Task: estimate the DFT-PBEsol result for Zr3InC [Pm-3m].
Answer: atomic volume 18.5 A^3/atom

Task: estimate the r2SCAN+rVV10 result for Rb3Zn3H2F7 [Pmmm].
Answer: atomic volume 13.5 A^3/atom

Q: What does r2SCAN+rVV10 with independent particles and HSE06's gap, at 589 nm give for Si3Cl4F6 [P-1]?
A: The refractive-index anisotropy Δn at 589 nm (when below the direct energy gap) is 0.194 and the refractive index at 589 nm (for photon energies below the direct gap) is 1.61.

Q: What does DD-r2SCANH with spin-orbit coupling give for PbFCl-type BaHCl?
A: The lowest direct band-to-band transition energy minus band gap in DD-r2SCANH is 0.00 eV.

Experiment gives ZnSe (F-43m) a linear thermal expansion coefficient of 7.2 10⁻⁶/K (sphalerite).
Q: What does DFT (r2SCAN) give for ZnSe?
A: The mean linear thermal expansion coefficient at room temperature within the full quasi-harmonic approximation (r2SCAN) is 8.2 10⁻⁶/K and the fraction of the positive thermal expansion cancelled by negative-Grüneisen phonons at room temperature (r2SCAN) is 14 %.

Task: estimate the RPBE result for RhIr3B [P3m1] (compare: mixture).
Answer: V0 (RPBE) 13.08 A^3/atom and RPBE formation energy -0.099 eV/atom

Q: What does r2SCAN+U give for Ni3CoO4 [I4/mmm]?
A: The atomic volume is 9.3 A^3/atom.

Task: estimate the DFT (r2SCAN) result for CaTa2O6 [P-31m].
Answer: E_hull (compound itself excluded from the hull) 46 meV/atom

Task: estimate the r2SCAN+rVV10, averaged at 300 K result for CsScCdPo3 [Cmcm].
Answer: mean hole effective mass mh* 0.32 m_e

Task: estimate the DFT (r2SCAN) result for Rb2NbOCl5 [Pc].
Answer: atomic volume 28.2 A^3/atom

Task: estimate the DFT (r2SCAN) result for KYI3 [P6322].
Answer: theoretical band gap Eg 0.00 eV

Task: estimate the HSE06 with spin-orbit coupling result for TlCuSe2 [P-4m2].
Answer: bandgap calculated using HSE06 with SOC 0.00 eV and topological energy gap from the HSE06 hybrid functional 0.00 eV

Task: estimate the r2SCAN+rVV10 result for K2Al2As2O7 [P-3m1].
Answer: magnetic moment 0.00 μ_B/atom

Task: estimate the PBEsol, from the optical spectrum result for PbMgTa2O6 [R3] (wavelength: 633, thickness: 200).
Answer: plasma frequency of the conduction electrons 1.73 eV

Task: estimate the DFT (r2SCAN) result for NaAsSe2 [Cc] (remark: without LO-TO splitting).
Answer: ω_max(Γ) 285 cm-1

Task: estimate the DFT (r2SCAN) result for ScMg2 [Fd-3m] (remark: the magnetic order is undecided).
Answer: magnetic moment 0.17 μ_B/atom

Q: What does r2SCAN+rVV10, averaged at 300 K give for Rb2CuSbCl6 [Fm-3m]?
A: The mean hole effective mass mh* is 0.43 m_e.

In the lab, SnWO4 (Pnna) shows a volume of 13.65 Å³/atom (diffraction).
Task: estimate the r2SCAN+rVV10 result for SnWO4 [Pnna].
Answer: atomic volume 13.5 A^3/atom

Task: estimate the DFT (r2SCAN) result for PbCu2O2 [C2/c].
Answer: hole effective mass in the heaviest direction 5.11 m_e, vertical energy spacing from the valence band edge to the next band below 0.28 eV, closest approach in energy of the next band to the lowest conduction band in the vicinity of the CBM 0.89 eV and minimum energy spacing between the highest and second-highest valence bands near the band edge 0.17 eV

Q: What does DFT (r2SCAN) give for Ba3Sr2In5Bi [P-6m2]?
A: The formation enthalpy is -0.66 eV/atom.

Task: estimate the DFT (r2SCAN) result for La2ZnGe6 [Amm2].
Answer: atomic volume 22.1 A^3/atom

Q: What does hybrid DFT (HSE06) give for NiZrSe2 [P3m1]?
A: The theoretical minimum direct band gap is 0.94 eV.

Task: estimate the DFT (r2SCAN) result for ScIn(PO4)2 [I-4m2].
Answer: crystallographic density Dx 4.50 g/cc, E_hull (compound itself excluded from the hull) 17 meV/atom and cohesive energy per atom 5.68 eV/atom

Task: estimate the DFT (r2SCAN) result for SrCd2Sb2 [P-3m1].
Answer: magnetic moment 0.00 μ_B/atom